Task: estimate the revTPSS result for YSc2In3N6 (C2/m) (+1.5% biaxial strain in the (010) plane).
Answer: calculated lowest direct band-gap energy E_dir 1.955 eV

Q: What does PET-MAD-S 1.6 (machine-learned potential) give for InGaNSb (Cm) (remark: doubtful: it includes the strain energy of another functional's geometry)?
A: The formation energy per atom is -0.02 eV per atom.

Q: What does SCAN give for ThCr2Si2-type LaNi2As2?
A: The calculated E_g is 0.00 eV.

Q: What does r²SCAN give for MgZnSn4O10 (Amm2)?
A: The Voigt–Reuss–Hill shear modulus is 61.99 GPa, the Young's modulus (Voigt–Reuss–Hill average) is 164.3 GPa, the Poisson's ratio (Voigt–Reuss–Hill average) is 0.325, the longitudinal sound speed in the polycrystalline material is 6.433 km/s and the transverse wave speed c_T in a polycrystalline solid is 3.276 km/s.

Q: What does B3LYP give for Sb2SSeTe (R3m) (+0.75% biaxial strain in the (0001) plane) (remark: doubtful: the step to a band edge, which was taken from another method's bands, may not hold here)?
A: The calculated lowest direct band-gap energy E_dir is 0.989 eV.

Q: What does PET-OMat-S (machine-learned potential) give for RuTiSn (P63/mmc)?
A: The formation energy per atom is -0.32 eV per atom.

Q: What does PET-OMAD-S (machine-learned potential) give for RuCu2Al6 (I4/mmm) (-1.5% biaxial strain in the (001) plane)?
A: The atomic volume is 15.8 A^3/atom.

Q: What does PBE give for SnSi2CGe2 (Imm2) (+1.2% biaxial strain in the (010) plane)?
A: The longest C bond length in the first coordination shell is 1.897 angstrom and the out-of-plane strain normal to (010) is -0.498 %.

Task: estimate the PBEsol result for PdIrSi (P-62m) (remark: doubtful: it includes the strain energy of another functional's geometry).
Answer: formation energy per atom -0.57 eV per atom

Q: What does MACE-MPA-0 (machine-learned potential) give for CuCl (P4/nmm)?
A: The atomic volume is 23.0 A^3/atom.
As measured, CuCl (P63mc) has a volume of 21.25 Å³/atom (diffraction).

Task: estimate the PBE+U result for V5CrO9F3 (Amm2).
Answer: formation energy per atom -2.64 eV per atom

Q: What does PBEsol give for Ni9Al2Ge (P4/mmm)?
A: The unit-cell parameter a is 3.520 angstrom, the lattice parameter c is 10.57 angstrom, the crystal density is 8.301 g/cm³, the mean nearest-neighbour (NN) spacing is 2.486 angstrom, the shortest Ni–neighbor distance in the first coordination shell is 2.484 angstrom and the longest Ni bond length in the first coordination shell is 2.500 angstrom.